| crystal | space group | case | functional | remark | result | measured |
|---|---|---|---|---|---|---|
| Si2Te | #63 | pressure: 2 GPa | DFT-LDA | - | density of states within about 0.2 eV of the Fermi level 0.257 states/eV per atom | - |
| Ti2ScN3 | #164 | cell parameters taken from ScHf2N3 | HISS+SOC | - | density of states within about 0.2 eV of the Fermi level 0.249 states/eV per atom | - |
| AlPt2Sc3 | #71 | (001) in-plane biaxial strain of -3%, no out-of-plane cell relaxation | r²SCAN+SOC | - | density of states within about 0.2 eV of the Fermi level 0.520 states/eV per atom; energy relative to the unstrained cell 28.54 meV/atom; mean in-plane stress, positive in tension -8.714 GPa | - |
| ordered Ba0.5Sr0.5In | #123 | - | HSE06 hybrid DFT | - | density of states within about 0.2 eV of the Fermi level 0.445 states/eV per atom; mean Fermi velocity 7.532 10⁵ m/s | - |
| Zr2SSeTe2 | #156 | -1% strain applied along the [11-20] axis | rVV10 | - | density of states within about 0.2 eV of the Fermi level 0.251 states/eV per atom; energy relative to the unstrained cell 0.697 meV/atom; uniaxial stress, positive in tension -0.776 GPa | - |
| CdPtSn2O6 | Cmmm | at 1.5 GPa | r²SCAN+rVV10 | - | density of states within about 0.2 eV of the Fermi level 0.062 states/eV per atom | - |
| BaHgAsH | P4/nmm | - | mBEEF | doubtful: it relaxed to a cell whose proportions differ from the given one's by over 8% | density of states within about 0.2 eV of the Fermi level 0.102 states/eV per atom | - |
| Ti6HfAl | P-6m2 | +1% biaxial strain in the (0001) plane | HSE06 hybrid DFT | - | density of states within about 0.2 eV of the Fermi level 0.581 states/eV per atom; energy relative to the unstrained cell 2.773 meV/atom; mean in-plane stress, positive in tension 2.407 GPa | - |
| SnIn | #123 | -2% strain applied along the [100] axis | optPBE-vdW | - | density of states within about 0.2 eV of the Fermi level 0.528 states/eV per atom; mean Fermi velocity 10.57 10⁵ m/s | - |
| BaMn2Sb2 | I4/mmm | - | vdW-DF-C09 | not the ground state | density of states within about 0.2 eV of the Fermi level 0.853 states/eV per atom; spin polarisation near the Fermi level -40.42 %; largest spin moment on one atom 3.417 μB | ordered moment 3.83 μB (tetragonal ThCr2Si2-type, single crystal, for Mn, 6 K, single-crystal neutron diffraction) |
| Nb3Ti2CN4 | #187 | - | HSE06 hybrid DFT | - | density of states within about 0.2 eV of the Fermi level 0.245 states/eV per atom | - |
| SnPdSb | #216 | cell parameters taken from NiSnSb | BLYP | - | density of states within about 0.2 eV of the Fermi level 0.576 states/eV per atom; mean Fermi velocity 7.484 10⁵ m/s | - |
| NiPdSi2 | #123 | cell parameters taken from PdNiGa2 | HISS | - | density of states within about 0.2 eV of the Fermi level 0.275 states/eV per atom; mean Fermi velocity 8.319 10⁵ m/s | - |
| Ag2Cu3Al2 | C2/m | -3% uniaxial strain along [001] | optB88-vdW | - | density of states within about 0.2 eV of the Fermi level 0.263 states/eV per atom | - |
| TaSn | I4/mmm | on the lattice of VSn | HSE06 hybrid DFT | - | density of states within about 0.2 eV of the Fermi level 0.632 states/eV per atom; mean Fermi velocity 4.783 10⁵ m/s | - |
| Ti3S3Se2Te | #146 | +2.4% strain applied along the [0001] axis | r²SCAN+D3(BJ) | - | density of states within about 0.2 eV of the Fermi level 0.274 states/eV per atom; energy relative to the unstrained cell 1.359 meV/atom; uniaxial stress, positive in tension 0.789 GPa | - |
| La3CAs | #221 | cell parameters taken from La3CSb | r2SCAN meta-GGA | - | density of states within about 0.2 eV of the Fermi level 0.727 states/eV per atom; Drude plasma energy (mean over directions) 4.271 eV; resistivity times mean free path, ρλ (mean over directions) 14.34 10⁻¹⁶ Ω m² | - |
| IrMo2Nb | #40 | - | HSE06 hybrid DFT | - | density of states within about 0.2 eV of the Fermi level 0.731 states/eV per atom | - |
| Sb3Se2 | #166 | ε_biax = -3.6% in the (0001) plane | HSE06 hybrid DFT | - | density of states within about 0.2 eV of the Fermi level 0.495 states/eV per atom; mean in-plane stress, positive in tension -2.674 GPa | - |
| WRu2Si | P4/mmm | - | BEEF-vdW | - | density of states within about 0.2 eV of the Fermi level 0.589 states/eV per atom; mean Fermi velocity 5.119 10⁵ m/s | - |
| ScSnTe | P4/nmm | - | HSE06 hybrid DFT | - | density of states within about 0.2 eV of the Fermi level 0.348 states/eV per atom | - |
| Ga2NiZr6 | #189 | - | r2SCAN meta-GGA | - | density of states within about 0.2 eV of the Fermi level 1.094 states/eV per atom | - |
| tantalum monoxide | #166 | - | DFT (PBEsol) | - | density of states within about 0.2 eV of the Fermi level 0.427 states/eV per atom; mean Fermi velocity 7.798 10⁵ m/s | - |
| Y2Ga | I4/mcm | - | TM | - | density of states within about 0.2 eV of the Fermi level 1.438 states/eV per atom | - |
| TiSnTe | P4/nmm | - | HSE06 hybrid DFT | - | density of states within about 0.2 eV of the Fermi level 0.279 states/eV per atom | - |
| Ni3Cu2La | #191 | - | DFT-LDA | - | density of states within about 0.2 eV of the Fermi level 0.561 states/eV per atom | - |
| Ti2ZrHfP2 | #107 | - | WC | - | density of states within about 0.2 eV of the Fermi level 0.504 states/eV per atom | - |
| Rb2KPdCl5F | Cm | - | vdW-DF2 | doubtful: the average over energy may be far from the value at the Fermi level itself, and can even change the other way | density of states within about 0.2 eV of the Fermi level 0.528 states/eV per atom | - |
| Cu4Si | I4/m | - | r2SCAN meta-GGA | - | density of states within about 0.2 eV of the Fermi level 0.245 states/eV per atom | - |
| VW2Nb3 | #123 | - | DFT-LDA | - | density of states within about 0.2 eV of the Fermi level 0.984 states/eV per atom | - |
| Ni2RuMgC | #123 | - | r2SCAN meta-GGA | - | density of states within about 0.2 eV of the Fermi level 0.251 states/eV per atom | - |
| HfCrAg | P4/nmm | - | BLYP | - | density of states within about 0.2 eV of the Fermi level 0.688 states/eV per atom | - |